Computed values

| compound | space group | system | functional | volume [Å³ per atom] | experiment |
|---|---|---|---|---|---|
| AuInAs2 | P4/mmm, #123 | - | PBE | 21.7 | - |
| Mg2GeCrO5 | P4/nmm, #129 | - | PBE+U | 11.8 | - |
| Ca2SnTiO6 | P4/mmm, #123 | - | AM05+U | 12.4 | - |
| K3ZnH5 | I4/mcm, #140 | -0.75% biaxial strain in the (100) plane | PET-OMat-S (machine-learned potential) | 17.6 | unstrained K3ZnH5 (I4/mcm): volume = 17.83 Å³/atom (diffraction) |